Calculations on Sc2ZrN3 [Immm] with phonons alone in r2SCAN, at 300 K yield an electron mean free path λ at 300 K (r2SCAN, with any SOC correction) of 12.9 nm and a phonon contribution to the electrical resistivity at 300 K of 11.18 μΩ·cm.

Calculations on ZrTi2O [Cmmm] with phonons alone in r2SCAN, at 300 K yield an electron mean free path λ at 300 K (r2SCAN, with any SOC correction) of 6.0 nm and a phonon contribution to the electrical resistivity at 300 K of 28.01 μΩ·cm.

With r2SCAN, from the optical spectrum, we obtain for barium platinate [Pm-3m] an intraband plasma frequency of 4.86 eV.

Calculations on Pd3Bi2S2 [I213] with the Boltzmann equation for a metal (r2SCAN, scaled by Ziman's formula, with PBEsol's spin-orbit correction) yield a phonon-limited resistivity at 77 K from the Ziman formula (r2SCAN, including any spin-orbit correction) of 14.15 μΩ·cm.

Calculations on YZr5N4 [C2/m] with r2SCAN yield a D_calc of 6.59 g/cm^3, an energy relative to competing phases of 76 meV atom⁻¹, a cohesive energy of 6.71 eV per atom and a density of states at the Fermi energy of 0.37 per eV per atom.

Calculations on Cu2Cd3(AsO4)4 [P1] with r2SCAN+U yield an a-axis lattice thermal conductivity κ_lat at 300 K (r2SCAN+U, phonon BTE) of 1.47 W m⁻¹ K⁻¹, a b-axis κL at 300 K from the phonon BTE with r2SCAN+U of 1.31 W m⁻¹ K⁻¹, a phonon thermal conductivity in the c direction at 300 K from the BTE with r2SCAN+U force constants of 1.63 W m⁻¹ K⁻¹, a r2SCAN+U Boltzmann-transport lattice thermal conductivity κl along the highest-κ direction at 300 K of 1.90 W m⁻¹ K⁻¹, a mean free path at which the normalized cumulative κph reaches 0.5 at 300 K in r²SCAN+U BTE calculations of 22.1 nm and an average lattice thermal conductivity of the isotopically pure crystal at 300 K (BTE, r2SCAN+U) of 1.49 W m⁻¹ K⁻¹.

With r2SCAN, we obtain for Na2Ti2As2O [I4/mmm] a computed electronic band gap of 0.18 eV.

With HSE06, we obtain for Ba3Sc2O6 [I4/mmm] a computed min. direct gap of 3.42 eV.

With r2SCAN, we obtain for MnAl3 [I4/mmm] a site magnetic moment (max.) of 2.91 μB, a saturation magnetization of 0.00 T, an absolute DOS spin polarization at EF of 0.00 % and an energy change from FM to the most stable non-FM ordering of -41 meV per magnetic atom.

With r2SCAN, we obtain for Mg2CdTe3 [Cmc21] a ΔHf of -0.89 eV per atom.

With r2SCAN, we obtain for ordered inverse spinel magnesium indium oxide [P4_122] a volume per atom of 12.5 Å^3/atom.

Calculations on Ca4ZnO5 [I4] with PBEsol, with HSE06's band energies yield an n-type weighted mobility μn(md*/m0)^(3/2) of 19 cm2/V·s and an electron mobility along the c axis of a tetragonal, trigonal or hexagonal crystal of 76 cm2/V·s.

Calculations on Ruddlesden–Popper Sr3V2O7 [I4/mmm] (gap: own, wavelength: 248, period: 100, width: 30, height: 150) with r2SCAN+U, with independent particles yield a real part of the film's complex refractive index at 248 nm of 2.07 and an Im(ñ) of the film at 248 nm of 1.10.

Calculations on Mg2CdSeS2 [P3m1] with r2SCAN+rVV10 yield a computed electronic band gap of 1.57 eV.

Experiment gives CsCuO2 (Cmcm) a volume of 21.59 Å³/atom (diffraction). With r2SCAN+U, we obtain for CsCuO2 [Cmcm] a volume per atom of 21.9 Å^3/atom.

Calculations on calcite-type scandium borate [R-3c] (temperature: 300, grain: 20, mass of: Sc, mass: 118.7) with Boltzmann equation in r2SCAN, with Sc's mass set to 118.7 yield an average lattice thermal conductivity at 300 K for a grain size of 20 nm (BTE, r2SCAN, atomic mass of one element modified) of 4.54 W m⁻¹ K⁻¹.

Calculations on In2Te2S [Cc] with r2SCAN+rVV10 yield a shear modulus of 12 GPa and a Young's modulus E of 31 GPa.

Calculations on Mg3MnTe4 [Pmm2] with r2SCAN yield a K0 of 38 GPa.

Calculations on MgBe2Te3 [Cmc2_1] (temperature: 900, bands: hse06, carriers: electrons, doping: 19) with AMSET without the carriers' screening of phonons (r2SCAN's bands fitted to HSE06's, with spin-orbit coupling) yield a μe (AMSET, 900 K) of 18 cm2/V·s, a second-best-axis μn at 900 K computed with AMSET of 21 cm2/V·s, a ratio of POP to total scattering rate for electrons in the pristine crystal at T = 900 K of 85 %, a Fröhlich scattering rate for electrons in the pristine material at 900 K of 137.8 per ps, an AMSET carrier mobility at an n-type doping level of 10¹⁹ cm⁻³ and T = 900 K of 14 cm2/V·s and a σ (AMSET, ne = 10¹⁹ cm⁻³, T = 900 K) of 23 S/cm.

With r2SCAN+rVV10, we obtain for SrPb2(BO3)2 [P-3] a net magnetization of 0.00 μB per atom.

Calculations on GaSiO3 [P1] with r2SCAN yield a net magnetization of 0.00 μB per atom.

With r2SCAN, we obtain for corundum-type Mg4Nb2O9 a highest Γ-point phonon frequency without LO–TO splitting of 807 1/cm, a dominant Raman peak position (120–400 cm⁻¹ window) of 146 1/cm, an absolute Raman efficiency of the dominant line in the 120–400 cm⁻¹ window of 63.3 10⁻⁹ per cm and steradian, an area of the most intense Raman band in the 120–400 cm⁻¹ range as a percentage of the full-spectrum area of 13 % and a combined scattering efficiency of all Raman peaks from 120 to 400 cm⁻¹ (longitudinal optical phonons omitted) of 200.9 10⁻⁹ per cm and steradian.

Calculations on HfVB4 [P6/mmm] with r2SCAN yield a ΔHf of -0.89 eV per atom.

Calculations on Mg2Ga2S5 [P-3m1] with HSE06 yield a computed electronic band gap of 2.37 eV.